Simulation summary

Crystal; Space group; Theory; Atomic volume [Å³ per atom]; measured
Mg₂₄Zn₇MnTe₃₂; P4̄3m, No. 215; r2SCAN+rVV10; 32.1; -
ZrGe₈Si₁₅S₄₈; P1, No. 1; r2SCANh; 23.1; -
Sr₃Zn₃Al₂; Cmcm, No. 63; r2SCAN; 26.0; -
Si₅₃Sb; F4̄3m, No. 216; HSE06; 20.3; -
MgB; R3̄m, No. 166; r2SCAN+rVV10; 12.6; -
Ag₃InF₆; P2₁/c, No. 14; r2SCAN; 14.8; -
Tb5BS4; I4/m; r2SCAN+rVV10; 20.9; -
Sr₆HfO₈; Fm3̄m, No. 225; r2SCAN; 17.3; -
Y4RhGa3; Pmm2; r2SCAN; 23.2; -
MgIn₁₄SnO₂₄; P1̄, No. 2; r2SCAN; 12.9; -
Cu₂Al₂SeS₃; C2, No. 5; HSE06; 19.4; -
Ba₃Te₂Cl; I4/mmm, No. 139; r2SCAN+rVV10; 39.6; -
Ni2(TeO3)Cl2; P21/m; r2SCAN+U+rVV10; 16.1; -
Sr32V7MoN32; P1; r2SCAN; 18.8; -
ZnInGaO₄; R3m, No. 160; r2SCAN; 11.7; -
Ag₂MgSiSe₄; I4̄2m, No. 121; HSE06; 25.3; -
HfZrS₆; Pm, No. 6; optB86b-vdW; 20.5; -
Pb₇CdGa₁₆Te₁₆Se₁₆; C2, No. 5; PBEsol; 28.4; -
A15 W₃Si; -; r2SCAN; 14.8; -
Na₂ZnSi₂O₆; Fdd2, No. 43; r2SCAN; 12.8; volume 12.87 Å³/atom (diffraction)
In₂Ti₂O₇; C2/m, No. 12; r2SCAN+rVV10; 13.6; -
AgZnInTe₃; Cm, No. 8; r2SCAN+rVV10; 31.6; -
Sc₂Mg₃Tl₃; Pmmm, No. 47; r2SCAN; 22.5; -
La₅W₂O₁₂; C2/m, No. 12; r2SCAN; 15.3; -